* SrPbF6 (R-3): MN15-L computed Eg (direct) 4.055 eV
* CaTl2Se2O8 (R-3m): SOGGA computed Eg (direct) 3.439 eV
* Y3ScAl4O12 (Pm): LDA (remark: doubtful: it includes the strain energy of another functional's geometry) E_f -3.7 eV/atom
* Ba2CaRuSe6 (I4/m): HSE06 (remark: doubtful) computed band gap Eg 0.9 eV
* HNiS2 (Pmn21): rev-vdW-DF2 reflectance at 589 nm 45.26 %, RI at 589 nm 2.465, imaginary part of the refractive index at 589 nm 2.451, RI at 193 nm 1.606, imaginary part of the refractive index at 193 nm 0.918
* Ti5Ta4Pt (P4/mmm): TM electronic DOS in a window of about ±0.2 eV centered on the Fermi energy 1.533 states/eV per atom
* ScInPbCl6 (P312), +1.5% uniaxial strain along [0001]: r2SCAN volume 32 Å3/atom
* CoCuAl (I4mm): PBEsol (remark: without LO-TO splitting) maximum zone-center phonon frequency (no LO-TO splitting) 329 cm⁻¹
* SiS2 (C2/m): PBEsol (remark: doubtful) conduction-band effective mass 0.39 m₀
* Cs2GeCl3Br (I4mm): B3LYP computed band gap Eg 2.9 eV
* MnWB (P4/mbm): MACE-MPA-0 (machine-learned potential) single-crystal elastic constant C44 134.4 GPa, ν_VRH 0.265, longitudinal acoustic velocity (polycrystalline average) 5.482 km/s, shear sound speed (polycrystalline) 3.098 km/s, Debye temperature from elastic constants 466.6 K
* Cr2GaN (R-3m): MACE-MPA-0 (machine-learned potential) volume 11 Å3/atom
* CoPd2NiSi4 (Pm): MACE-MPA-0 (machine-learned potential) volume 13 Å3/atom
* BaF2 (P4/nmm), -0.5% uniaxial strain along [110]: PBEsol strain energy per atom 0.055 meV per atom, applied uniaxial stress (σ > 0 for tension) -0.203 GPa
* Ca2NbN3 (C2/c), -1% biaxial strain in the (010) plane: B1WC computed band gap Eg 3.3 eV
* PdHBr6 (C2/m): rMS-RPBEl electronic DOS in a window of about ±0.2 eV centered on the Fermi energy 0.610 states/eV per atom
* Sc4Sb3Se (Cmmm), +1% biaxial strain in the (001) plane: HSE06 computed band gap Eg 0.0 eV
* Na4K2I5Cl (C2/m): PBEsol conduction-band effective mass 0.30 m₀
* Be3Zn3S4Te2 (P3m1): PET-OMat-S (machine-learned potential) single-crystal elastic constant C44 29.92 GPa, ν_VRH 0.265, longitudinal acoustic velocity (polycrystalline average) 5.183 km/s, shear sound speed (polycrystalline) 2.929 km/s, Debye temperature from elastic constants 356.9 K
* InTaO4 (Cmcm): HSE06 computed Eg (direct) 5.023 eV, Hill-averaged shear modulus GH 38.59 GPa, Young's modulus (Voigt–Reuss–Hill average) 99.16 GPa, ν_VRH 0.285, longitudinal acoustic velocity (polycrystalline average) 4.389 km/s, shear sound speed (polycrystalline) 2.408 km/s
* YCo5 (P6/mmm): PBEsol lattice parameter a 4.837 Å, c lattice constant 3.897 Å, crystal density 8.067 g cm⁻³, mean distance to the closest neighbouring atom 2.463 Å, shortest Co nearest-neighbour distance 2.397 Å, largest Co–ligand distance in the first coordination shell 2.419 Å [lab value: a = 4.945, c = 3.958 Å (degassed, hydrogen removed), density = 7.6 g/cm³ (X-ray density)]
* PtAu2Fe4 (Cmmm): PBEsol lattice parameter a 2.909 Å, b-axis lattice constant 23.46 Å, c lattice constant 2.850 Å, crystal density 13.87 g cm⁻³, mean distance to the closest neighbouring atom 2.515 Å
* MnTaMoIr (F-43m): WC magnetic moment 0.7 μB per atom
* tetragonal SrSnO3 (I4/mcm): GAM volume 14 Å3/atom [lab value: SrSnO3 (Pnma): volume = 13.07 Å³/atom (diffraction)]
* S2As2O9 (P21/c), at 1 GPa: rVV10 lowest optical-branch frequency at the BZ center (negative for an imaginary mode) 30.05 cm⁻¹
* CaPdGaGe (R3m): PET-MAD-S 1.6 (machine-learned potential) single-crystal elastic constant C44 26.40 GPa, ν_VRH 0.340, longitudinal acoustic velocity (polycrystalline average) 4.216 km/s, shear sound speed (polycrystalline) 2.077 km/s, Debye temperature from elastic constants 252.7 K
* rocksaline MgMoN2, +3% biaxial strain in the (0001) plane, other dimensions held: PBEsol strain energy per atom 36.22 meV per atom, average in-plane normal stress (+ tensile, − compressive) 19.16 GPa
* HfSiC2 (R3m): SevenNet-0 (machine-learned potential) volume 13 Å3/atom
* In2B3N4As (Imm2), +3% biaxial strain in the (001) plane: rev-vdW-DF2 volume 12 Å3/atom
* CdPtF6 (P-31c), on the lattice of ZnPtF6: r2SCAN mean distance to the closest neighbouring atom 1.961 Å, mean distance between the cadmium site and the 6 closest atoms 2.194 Å
* Ti4NiAl5 (P4/mmm): vdW-DF-C09 electronic DOS in a window of about ±0.2 eV centered on the Fermi energy 0.723 states/eV per atom
* RbFe2F5 (Imma): r2SCAN maximum spin magnetic moment on a single atom 3.730 Bohr magnetons